[LDA] α-plumbic oxide [Pbcn, no. 60], uniaxially strained by -1.6% along [100] (remark: doubtful: it relaxed to a cell whose proportions differ from the given one's by over 8%): average volume per atom = 13.1 Å^3/atom [measured: unstrained PbO2 (Pbcn): volume = 13.49 Å³/atom (diffraction)]